First-principles data

At the DFT-PBEsol level, Zn2P2O7 (C2/c) (remark: without LO-TO splitting) shows a highest Γ-point phonon frequency of 1191 cm^-1.
At the AM05 level, bismuth oxyselenide (I4/mmm, #139) ([001], [110] shear strain component = +3%) (remark: without LO-TO splitting) shows a highest Γ-point phonon frequency of 442 cm^-1.
In experiments on In3P2Sb (alloy, F-43m), the highest zone-centre phonon is 295 cm⁻¹ (film, room-temperature Raman scattering). According to DFT (r2SCAN), In3P2Sb (I-4m2, #119) (remark: without LO-TO splitting) has a highest Γ-point phonon frequency of 306 cm^-1.
According to DFT-PBEsol, antiperovskite tetracobalt nitride (biaxially strained by +2.4% in the (001) plane) (remark: without LO-TO splitting) has a highest Γ-point phonon frequency of 737 cm^-1.
According to r²SCAN+D3(BJ), Hf2GeS4Se2 (Cm, #8) ([010] axis strained uniaxially by -0.5%) (remark: without LO-TO splitting) has a highest Γ-point phonon frequency of 361 cm^-1.
At the rVV10 level, TiSnTaS6 (P3m1, #156) (remark: without LO-TO splitting) shows a highest Γ-point phonon frequency of 363 cm^-1.
At the DFT (LDA) level, BaSiF6 (R-3m) (remark: without LO-TO splitting) shows a highest Γ-point phonon frequency of 736 cm^-1.
At the DFT (LDA) level, CsInBiH (P3m1) (remark: without LO-TO splitting) shows a highest Γ-point phonon frequency of 1426 cm^-1.
At the hybrid DFT (HSE06) level, BaPdPt2O6 (Cmmm) (on the lattice of SrPdPt2O6) (remark: without LO-TO splitting) shows a highest Γ-point phonon frequency of 802 cm^-1.
At the hybrid DFT (HSE06) level, BeCu2Cl4 (I-42m, #121) (P = 16 GPa) (remark: without LO-TO splitting) shows a highest Γ-point phonon frequency of 640 cm^-1.
According to DFT (r2SCAN), ordered Zn0.4Cd0.6Te (I-4m2, #119) (remark: without LO-TO splitting) has a highest Γ-point phonon frequency of 183 cm^-1.
At the PET-MAD-S 1.6 (machine-learned potential) level, ordered Zn1.5Cd0.5BiPN4 (P1, #1) (remark: without LO-TO splitting) shows a highest Γ-point phonon frequency of 928 cm^-1.